Simulation summary

crystal  symmetry  case  functional  result  experimental value
FeNi3Si2  P-3m1  -  r²SCAN  density 7.35 g/cc; E_hull (compound itself excluded from the hull) 76 meV/atom; energy of cohesion 5.04 eV/atom; density of states at the Fermi energy 0.40 per eV per atom  -
rubidium telluride  P63/mmc  -  HSE06 under pressure (with r2SCAN+rVV10's cells and pressures)  change in the lowest direct HSE06 energy gap per unit volumetric strain -2.59 eV  -
lithium nickel oxide  C2/m  -  r2SCAN+U  E_hull (compound itself excluded from the hull) 6 meV/atom  -
KV2O2F5  I4/mmm  -  r2SCAN+rVV10  density 3.68 g/cc; E_hull (compound itself excluded from the hull) 63 meV/atom; energy of cohesion 5.12 eV/atom  -
SrPd2Zn  R-3m  -  r²SCAN  bulk modulus B_0 89 GPa  -
PbThO3  P21/m  -  r²SCAN  formation energy per atom -2.94 eV/atom  -
NaOsO3  Im-3  -  r²SCAN  volume per atom 11.0 A^3/atom  -
molybdenum trioxide  Cmcm  no spin  r2SCAN+rVV10  volume per atom 14.1 A^3/atom  MoO3 (Pnma): volume 12.69 Å³/atom (diffraction)
GdTi3Te6  R-3  -  r2SCAN+rVV10  maximum on-site magnetic moment 7.10 μ_B; magnetization 0.40 T; magnitude of the spin polarisation P at the Fermi energy 100 %; ferromagnetic stabilization energy relative to the lowest competing magnetic order 15 meV per magnetic atom  -
TiTcO4  P21/c  -  r2SCAN+U  volume per atom 10.8 A^3/atom  -
Pd5Cl14  C2/m  -  r2SCAN+rVV10  total magnetic moment per atom 0.00 μB/atom  -
Pb2TeBr2  R-3m  -  vdW-DF-cx  total magnetic moment per atom 0.00 μB/atom  -